Calculated properties

## Pb5GeSi2 (space group Cm, no. 8), lattice fixed to that of Sn5GeSi2
DFT-LDA results
computed VBM–CBM gap: 0.00 eV

## cubic SrF2 (space group Fm-3m), +1% biaxial strain in the (110) plane
WC results
computed VBM–CBM gap: 7.03 eV

## spinel LiTi2O4 (space group Fd-3m), +1.5% biaxial strain in the (001) plane
AM05 results
computed VBM–CBM gap: 0.00 eV

## ZnGeN2 (space group R3m)
mBJ results
remark: doubtful: so small a gap may close between the k-points
computed VBM–CBM gap: 0.02 eV
expt.: ZnGeN2 (Pna21): band gap 3.2 eV (powder, diffuse reflectance at room temperature)

## cubic rubidium lead triiodide, lattice fixed to that of CsPbI3
HSEsol results
computed VBM–CBM gap: 1.93 eV

## marcasite-type osmium diphosphide, +0.8% [010] uniaxial strain
HSE03 results
computed VBM–CBM gap: 1.28 eV
expt.: unstrained OsP2 (Pnnm): band gap 1.13 eV (powder, 298 K, diffuse reflectance)

## YNbCu2Si4 (space group P4mm, no. 99)
DFT (PBEsol) results
computed VBM–CBM gap: 0.00 eV

## CoMg5O6 (space group P3m1, no. 156)
DFT (PBE) results
remark: doubtful: the gap is so narrow that the bands may be crossed or inverted
computed VBM–CBM gap: 0.14 eV

## Pb6SnSe7 (space group I4/mmm), -2% uniaxial strain along [001]
DFT (PBE) results
remark: doubtful: the gap is so narrow that the bands may be crossed or inverted
computed VBM–CBM gap: 0.13 eV

## ordered Hg0.375Zn0.625Te (space group P3m1, no. 156)
r2SCAN meta-GGA results
computed VBM–CBM gap: 0.43 eV

## CsCl-type rubidium bromide, +0.75% [110] uniaxial strain
GW (G0W0@PBE) results
computed VBM–CBM gap: 6.47 eV
expt.: unstrained RbBr (Fm-3m): band gap 7.2 eV

## ScSbSeTe2, 2D form
DFT (PBE) results
computed VBM–CBM gap: 0.81 eV

## Rb4Au7Sn2 (space group R-3m, no. 166)
PW91 results
computed VBM–CBM gap: 0.00 eV

## ScB4N5 (space group R3m)
WC results
computed VBM–CBM gap: 1.34 eV

## CdZnNb2O7 (space group C2)
HSE06@PBE results
computed VBM–CBM gap: 5.03 eV

## SnSi5C2Ge4 (space group Pm, no. 6), -0.5% isotropic strain within the (001) plane
WC results
computed VBM–CBM gap: 0.00 eV